DFT results

Compound & Space group & System & Theory & Result & experimental value \\
\hline
orthorhombic Hg2 S6 Se1 Te1 Zn6 & Imm2 & - & HSE06 & lattice constant a 8.005 Å; lattice constant b 8.029 Å; lattice constant c 11.37 Å; density 5.419 g/cm³; mean distance to the nearest neighbour 2.397 Å; shortest distance from Te to its first shell of neighbours 2.592 Å & - \\
orthorhombic Nb1 W1 & Amm2 & - & r²SCAN & lattice constant a 3.215 Å; lattice constant b 4.569 Å; lattice constant c 13.74 Å; density 13.66 g/cm³; mean distance to the nearest neighbour 2.760 Å; shortest distance from Nb to its first shell of neighbours 2.758 Å & - \\
AlB2-type ZrB$_2$ & P6/mmm & - & r²SCAN & lattice constant a 3.167 Å; lattice constant c 3.552 Å; density 6.073 g/cm³; mean distance to the nearest neighbour 2.069 Å; shortest distance from Zr to its first shell of neighbours 2.549 Å; longest distance from Zr to its first shell of neighbours 2.549 Å & a = 3.169, c = 3.53 Å, density = 6.17 g/cm³ (ceramic, hot-pressed) \\
trigonal Cr1 I6 Li1 Rb2 & P$\bar{3}$m1 & -0.75% (0001) biaxial strain & PBEsol & lattice constant a 7.821 Å; lattice constant c 6.886 Å; density 4.513 g/cm³; mean distance to the nearest neighbour 2.950 Å; shortest distance from Li to its first shell of neighbours 2.887 Å; longest distance from Li to its first shell of neighbours 2.887 Å & - \\
cubic Au3 Na1 Te4 Zr1 & P$\bar{4}$3m & - & PBEsol & lattice constant a 6.481 Å; density 7.416 g/cm³; mean distance to the nearest neighbour 2.759 Å & - \\
La2AsN & P4/mmm & - & r²SCAN & lattice constant a 4.112 Å; lattice constant c 5.838 Å; density 6.169 g/cm³; mean distance to the nearest neighbour 2.908 Å & - \\
rhombohedral Cr1 Ge1 Mn2 S6 & R3 & +3% uniaxial deformation along [0001] & PBEsol & lattice constant a 5.825 Å; lattice constant c 16.15 Å; density 4.482 g/cm³; mean distance to the nearest neighbour 2.280 Å; shortest distance from Ge to its first shell of neighbours 2.397 Å; longest distance from Ge to its first shell of neighbours 2.476 Å & - \\
trigonal Au2 Co1 In1 Pd1 & P3m1 & +2% uniaxial deformation along [0001] & r²SCAN & lattice constant a 4.275 Å; lattice constant c 5.787 Å; density 12.22 g/cm³; mean distance to the nearest neighbour 2.676 Å; shortest distance from Au to its first shell of neighbours 2.576 Å; longest distance from Au to its first shell of neighbours 2.973 Å & - \\